gallium antimonide (GaSb), under biaxial strain of +1% in the (001) plane by GGA-PBEsol → volume 28.8 Å³/atom
2H-AlP by revPBE+D3(BJ) → bulk modulus 92 GPa; vs experiment: AlP (F-43m): bulk modulus = 95 GPa
scandium gallium aluminum nitride (ScGa₂AlN₄) [P3m1], external pressure of 16 GPa by GGA-PBE → static dielectric constant 10.3
Co-Cu compound CoCu₅ [P4/mmm] by GGA-PBEsol → density 9.362 g/cm³, mean distance to the nearest neighbour 2.482 Å, lattice constant a 2.482 Å, lattice constant c 10.84 Å, mean distance from the Co site to its 12 nearest neighbours 2.499 Å
Sb2Se3, sheet, -1% biaxial strain in its plane by PBEsol+D3 → electron affinity 4.27 eV
Ta2N [R-3m] by LDA → density of states within about 0.2 eV of the Fermi level 0.592 states/eV per atom, mean Fermi velocity 4.325 10⁵ m/s
Ge₅Si₉ [R3m] by MACE-MPA-0 (machine-learned potential) → elastic constant C44 40.18 GPa, Poisson's ratio (Hill average) 0.259, Vickers hardness (empirical estimate) 6.916 GPa, longitudinal speed of sound in a polycrystal 6.417 km/s, transverse speed of sound in a polycrystal 3.660 km/s, elastic Debye temperature 436.4 K
HgZnS2 [R3m], -1.6% biaxial strain in the (11-20) plane by GGA-PBEsol → energy relative to the unstrained cell 3.928 meV/atom, mean in-plane stress, positive in tension -1.711 GPa
FeNbSe4 [Cm], -1% biaxial strain in the (100) plane by r²SCAN → density of states at the Fermi level 0.242 states/eV per atom
iridium cobalt nickel silicide (IrCoNiSi₆) [I4mm], under biaxial strain of -1.5% in the (001) plane by PET-MAD-S 1.6 (machine-learned potential) → energy relative to the unstrained cell 3.210 meV/atom, mean in-plane stress, positive in tension -2.479 GPa
gallium aluminum phosphide (Ga₂AlP₃) [I4̄m2] by GFN1-xTB (tight binding) → energy relative to the C222 order 5.262 meV/atom
AlBN₂ [P6̄m2] by rev-vdW-DF2 → formation energy -0.53 eV/atom
cesium copper oxide (Cs₃CuO) [P6₃/mmc], -1% [11̄00] uniaxial strain by GGA-PBEsol (remark: doubtful) → uniaxial stress, positive in tension -0.144 GPa
ruthenium palladium nickel germanide (RuPdNi₂Ge₄) [Pm], under biaxial strain of +1.5% in the (001) plane by GGA-PBEsol → volume 14.4 Å³/atom
Se [P3₁21] by PBE+D3 → elastic constant C33 87.20 GPa, elastic constant C44 26.57 GPa, Poisson's ratio (Hill average) 0.204; vs experiment: C33 = 74.1 GPa, C44 = 14.9 GPa (hexagonal, single crystal, 300 K), Poisson's ratio = 0.27
InHgB2C2 [P-3m1] by rVV10 → formation energy 0.41 eV/atom
Sc₅BN₆ [P3m1] by rSCAN → calculated smallest direct gap 2.038 eV
Mg₃Zn₂CdS₃Se₃ [P31m], ε = +2.4% along [0001], all other strain components zero by GGA-PBEsol → lowest optical phonon at the zone centre (negative if imaginary) 63.66 cm⁻¹, mean electronic relative permittivity 5.601, long-wavelength refractive index (mean over directions) 2.367
fluorite-type Al2Cu [Fm-3m], -3% biaxial strain in the (001) plane, other dimensions held by GGA-PBEsol → density of states within about 0.2 eV of the Fermi level 0.272 states/eV per atom, mean Fermi velocity 11.31 10⁵ m/s, energy relative to the unstrained cell 24.62 meV/atom
lanthanum iodide (LaI₃) [P6₃/m] by HSE → calculated band gap 3.09 eV; vs experiment: LaI3 (Cmcm): band gap = 3.3 eV
Eu₃In₂O₅F₂ [I4/mmm] by SevenNet-l3i5 (machine-learned potential) → volume 15.9 Å³/atom
MgIn₂SiO₆ [P6̄m2] by GGA-PBE → calculated smallest direct gap 0.536 eV
Heusler Co₂FeGa by LDA → volume 10.9 Å³/atom; vs experiment: volume = 11.80 Å³/atom (diffraction)
CuS [F-43m] by r²SCAN (remark: without LO-TO splitting) → highest zone-center phonon frequency 274 cm-1; vs experiment: CuS (hexagonal, P63/mmc): highest zone-centre phonon = 474 cm⁻¹ (film, Raman spectroscopy)